Calculated properties

With DFT-PBEsol, we obtain for Cr1 O1 P1 Si1 in Pmc21 (ferromagnetic alignment) a net magnetic moment μ of 0.94 μB per atom.
With PET-OMat-S+D3(BJ) (machine-learned potential), we obtain for cubic gallium(III) nitride (uniaxial strain ∥ [110]: +1.6%) a volume of 11.6 Å^3/atom. When unstrained GaN (P63mc) is measured, the volume is 11.52 Å³/atom (diffraction).
With MACE-MPA-0 (machine-learned potential), we obtain for ScZr7 in Immm a formation enthalpy of 0.02 eV/atom.
With PET-MAD-S 1.6 (machine-learned potential), we obtain for ordered Zn0.2Hg0.8Se0.4Te0.6 in Cm a volume of 31.5 Å^3/atom.
With DFT-PBEsol, we obtain for beta-cristobalite silicon dioxide in I-42d (remark: without LO-TO splitting) a maximum zone-center phonon frequency (no LO-TO splitting) of 1110 cm⁻¹. Experimentally, SiO2 (P42/mnm) has a highest zone-centre phonon of 966.2 cm⁻¹ (Raman).
Calculations on carbon ditelluride (CTe2) in Cmce (at 1.5 gigapascals) with rVV10 yield a lowest zone-center optical phonon frequency (negative if imaginary) of 39.74 cm⁻¹.
With DFT-r2SCAN, we obtain for Cd1 Cr1 I1 O6 in P312 a lattice constant a of 5.112 Å, a c-axis length of 4.836 Å, a theoretical density of 5.877 g cm⁻³ and an average nearest-neighbor distance of 1.947 Å.
With vdW-DF2, we obtain for Li3 Na3 Ni1 O6 Zn2 in P31m a spin polarization near the Fermi level of -99.93 % and a largest atomic spin magnetic moment of 1.496 μB.
With MS2, we obtain for Mg3 Se2 Te1 in P3m1 a calculated lowest direct band-gap energy E_dir of 2.312 eV.
With HSE06+D3(BJ), we obtain for S5 Te3 V3 Zr1 in P3m1 (in the ZrMo3S5Te3 lattice) an average DOS within approximately ±0.4 eV of the Fermi level of 0.193 states/eV per atom, a spin polarization near the Fermi level of 41.55 % and a largest atomic spin magnetic moment of 1.359 μB.
With DFT-HSE06, we obtain for Al1 Au3 O6 in C2/m (uniaxial strain ∥ [010]: -1%) a lattice constant a of 9.145 Å, a cell parameter along the b axis of 6.039 Å, a c-axis length of 4.423 Å, a theoretical density of 9.706 g cm⁻³, an average nearest-neighbor distance of 1.924 Å and a minimum first-shell coordination distance d_min of Al of 1.878 Å.
Calculations on 15R-silicon carbide (uniaxial strain ∥ [1-100]: +0.8%) with DFT (LDA) yield a hole eff. mass (directional harmonic avg.) of 0.635 m_e. Experimentally, unstrained SiC (6H, P63mc) has a hole mass of 1 m_e (single overall value).